1. Na2SO4 (space group Cmcm): DFT (PBE) cell volume per atom 13.1 Å^3/atom [expt.: volume = 12.57 Å³/atom (diffraction)]
2. KNb(BO3)2 (space group R-3m): r2SCAN meta-GGA cell volume per atom 12.6 Å^3/atom
3. CoMn (space group R-3m): r2SCAN meta-GGA cell volume per atom 12.2 Å^3/atom
4. HfSiPS2 (space group P-3m1): r²SCAN+rVV10 cell volume per atom 21.5 Å^3/atom